tetragonal SnRb2ClI5 (I4mm), at 2 GPa by HSE06 -> calculated direct band gap 0.691 eV
tetragonal AlYN2 (P4/mmm), in the ScAlN2 lattice by PBEsol (remark: doubtful: the gap is so narrow that the bands may be crossed or inverted) -> calculated direct band gap 0.208 eV
monoclinic ordered Hf0.5Zr0.5O2 (Pc) by WC -> calculated direct band gap 4.114 eV
orthorhombic TiSrO3 (Amm2), -1.5% [001] uniaxial strain by B3LYP -> calculated direct band gap 4.241 eV [measured: unstrained TiSrO3 (cubic perovskite, Pm-3m): smallest direct gap 3.77 eV (single crystal, 300 K, spectroscopic ellipsometry)]
tetragonal LaSi2NbO8 (I-4m2), biaxially strained by +1.6% in the (100) plane by HSE06@PBE -> calculated direct band gap 4.254 eV
SrCaTi2O6 (Imm2) by LDA -> calculated direct band gap 2.252 eV
tetragonal CdPbGeS4 (I-4), +2.4% biaxial (001) strain at constant perpendicular cell length by HSE06@PBE -> calculated direct band gap 3.092 eV
cubic FeMgPbH6 (F-43m), at 12 GPa by HSEsol -> calculated direct band gap 2.065 eV